The (110) surface of Re3HSe4 (space group Cmcm) was studied in r2SCAN+rVV10, where its valence band maximum below the vacuum level equals 5.28 eV.
Within r²SCAN, CoIr (space group P-6m2) is found to have a ρ$_{calc}$ of 16.17 g/cm^3, a signed distance to the hull of all other phases (positive above) of 11 meV/atom, an energy of cohesion of 5.91 eV atom⁻¹ and an electronic DOS g(E$_{F}$) of 0.72 per eV per atom.
rhombohedral NaSbTe$_{2}$ (space group R$\bar{3}$m) was studied in G0W0 with spin-orbit coupling, where its calculated electronic band gap equals 1.10 eV. Experiment gives NaSbTe2 (alloy, Fm-3m) a band gap of 0.47 eV.
trigonal Pt$_{18}$Ta$_{10}$B$_{9}$ (space group P$\bar{3}$m1) (NM calculation) was studied in r²SCAN, where its V/N equals 13.4 Å^3/atom.
orthorhombic Al$_{2}$MgSiO$_{6}$ (space group Cmcm) was studied in r²SCAN, where its ρ$_{calc}$ equals 3.62 g/cm^3, its signed distance to the hull of all other phases (positive above) equals 46 meV/atom and its energy of cohesion equals 6.20 eV atom⁻¹.
the (111) monoclinic RuGe$_{2}$ surface (space group C2/m) was studied in r²SCAN, where its workfunction equals 4.69 eV.
tetragonal Al$_{4}$PtRh$_{2}$Ru (space group P4/mmm) was studied in r²SCAN, where its formation energy equals -1.08 eV atom⁻¹.
Within r2SCAN+rVV10, Mo3O4F4 (space group P3m1) is found to have a bulk modulus of 49 GPa.
a rhombohedral BaY2MnHPO2F2(11-20) slab (space group R3m, #160) was studied in r²SCAN, where its surface formation energy equals 0.71 J/m^2.
Within r2SCAN+rVV10, monoclinic bismuth aluminum oxide Bi2AlO5 (space group P21) is found to have a formation energy of -1.89 eV atom⁻¹.
Within r²SCAN, cubic Be$_{2}$IrCo (space group Fm$\bar{3}$m) (NM calculation) is found to have a ρ$_{calc}$ of 11.50 g/cm^3, an energy of cohesion of 5.26 eV atom⁻¹ and an electronic DOS g(E$_{F}$) of 0.887 per eV per atom.
Within r2SCAN+DMFT at 600 K, paramagnetic, rhombohedral OsCa$_{3}$LiO$_{6}$ (space group R$\bar{3}$c) (double counting: following, kelvin: 600) is found to have a largest screened local moment along one axis from paramagnetic DMFT of 2.32 Bohr magnetons.